Simulation summary

yttrium niobate (I4_1/amd, no. 141), +4.5% [100]/[001] shear strain by HSE06 → theoretical Eg^dir 5.643 eV [expt.: unstrained YNbO4 (C2/c): band gap = 4.1 eV (powder, absorption edge and luminescence excitation)]
indium(III) phosphate (I-4, no. 82) by B1WC → theoretical Eg^dir 5.592 eV
antiperovskite Mg3NP by r2SCAN → theoretical Eg^dir 2.189 eV
Pb5S3Se2 (R-3m, no. 166), -1.5% [0001] uniaxial strain by CAM-B3LYP → theoretical Eg^dir 3.162 eV, E_strain 1.172 meV atom⁻¹, uniaxial stress σ (positive in tension) -0.871 GPa
InGaAl2P2Sb2 (P2, no. 3), under biaxial strain of +2.4% in the (001) plane by LDA (remark: doubtful: the gap is so narrow that the bands may be crossed or inverted) → theoretical Eg^dir 0.091 eV
tantala (Cmmm, no. 65), +3.6% [100]/[010] shear strain by HISS+SOC → theoretical Eg^dir 5.078 eV [expt.: unstrained Ta2O5 (Amm2): band gap = 4.0 eV (powder, diffuse reflectance)]
K2TeI4 (I4/mmm, no. 139) by rSCAN → theoretical Eg^dir 1.723 eV
NaAg4Br5 (I4/mmm), +1.6% biaxial strain in the (001) plane by HSE06 → theoretical Eg^dir 3.475 eV, E_strain 1.721 meV atom⁻¹, mean in-plane stress (negative in compression) 0.653 GPa
lithium astatide (F-43m, no. 216) by HSE06 → theoretical Eg^dir 4.071 eV
NaGaGeBrCl5 (P1, no. 1) by HSE06 → theoretical Eg^dir 3.813 eV
HfPt2Se5Te (P3m1), -1.6% biaxial strain in the (0001) plane by LDA (remark: doubtful: the gap is so narrow that the bands may be crossed or inverted) → theoretical Eg^dir 0.692 eV
Al3PAs2 (P6_3mc, no. 186) by LDA → theoretical Eg^dir 1.751 eV